r2SCAN+rVV10 with independent particles and HSE06's gap predicts that BaPb(CO3)2 (Pm) (gap: HSE06, wavelength: 589, thickness: 500) has an ion-clamped dielectric constant within the independent-particle approximation (IPA) of 3.37.

r2SCAN+rVV10 gives CaSnF4 (P4/nmm) a net magnetization of 0.00 μB/atom.

DFT (r2SCAN) gives ZnGeN2 (P-4m2) a V/N of 11.3 Å³/atom. In the lab, ZnGeN2 (Pna21) shows a volume of 11.40 Å³/atom (diffraction).

r2SCAN+rVV10 predicts that Ra2Bi4O7I2 (P1) has a mass density of 7.85 g/cc and a crystal binding energy relative to isolated atoms of 4.13 eV per atom.

r2SCAN+U+rVV10 predicts that LiTi2Cl6 (C2) has a mass density of 2.65 g/cc.

HSEsol gives CsCu2Sb (Fd-3m) a V/N of 42.7 Å³/atom.

DFT-PBE gives B2 ScPd a mass density of 6.90 g/cc, an energy above the convex hull of competing phases of -66 meV atom⁻¹, a crystal binding energy relative to isolated atoms of 4.81 eV per atom and a density of states at the Fermi level of 0.68 per eV per atom.

DFT (r2SCAN) gives CrIr3 (P6_3/mmc) (nonmagnetic calculation) a mass density of 19.36 g/cc, a crystal binding energy relative to isolated atoms of 6.38 eV per atom and a density of states at the Fermi level of 0.78 per eV per atom.

DFT (r2SCAN) predicts that RbBaAuC4 (R3m) has a r2SCAN-calculated ε_inf of 2.92.

r2SCAN+U predicts that Li3Mn2Sc3O8 (P3m1) has a net magnetization of 0.00 μB/atom.

hybrid DFT (HSE06) predicts that CsTlSnSe3 (Cmc2_1) has a calculated energy band gap of 0.80 eV.

DFT (r2SCAN) predicts that Y3PbB (Pm-3m) has a calculated energy band gap of 0.00 eV.

DFT (r2SCAN) gives W3Tc (Pm-3n) a mass density of 17.23 g/cc, an energy above the convex hull of competing phases of 62 meV atom⁻¹, a crystal binding energy relative to isolated atoms of 7.48 eV per atom and a density of states at the Fermi level of 0.87 per eV per atom.

r2SCAN+rVV10 predicts that ZnMn4S5 (I-4) has a net magnetization of 0.00 μB/atom.

HSEsol predicts that AgCuBr2 (I-42d) has a V/N of 25.5 Å³/atom.

hybrid DFT (HSE06) predicts that SrGaGeH (P3m1) has an enthalpy of formation of -0.53 eV per atom.

DFT-PBE predicts that Ba(BF4)2 (C2/m) has an enthalpy of formation of -3.24 eV per atom.

r2SCAN+rVV10 predicts that ErBr3 (P-31m) (remark: 4f moments left out) has a net magnetization of 0.00 μB/atom.

DFT-PBE predicts that Cs3NaTe (Pm-3m) has a mass density of 2.21 g/cc, an energy above the convex hull of competing phases of 92 meV atom⁻¹ and a crystal binding energy relative to isolated atoms of 1.66 eV per atom.

r2SCAN+D4 gives Bi5Se2S3I5 (Cm) an enthalpy of formation of -0.47 eV per atom. As measured, BiS0.6Se0.4I (alloy, Pnma) has a formation enthalpy of -111.6 kJ/mol (298 K, EMF of concentration cells).

hybrid DFT (HSE06) gives Li2BiO2I (Amm2) a calculated energy band gap of 2.65 eV.

DFT (r2SCAN) gives W2CoNiSi2 (Ama2) an enthalpy of formation of -0.39 eV per atom.

DFT (r2SCAN) predicts that TaW7H (Pmm2) has a mass density of 18.53 g/cc, a crystal binding energy relative to isolated atoms of 7.34 eV per atom and a density of states at the Fermi level of 0.39 per eV per atom.

DFT (r2SCAN) predicts that LiPtAu2O4 (P2/m) (remark: the magnetic order is undecided) has a maximum local moment m_max of 0.13 μB, a μ_0M_s of 0.09 T, a magnitude of the spin polarization at the Fermi level of 23 % and an energy gain of the FM state over the most stable alternative spin configuration of 2 meV per magnetic atom.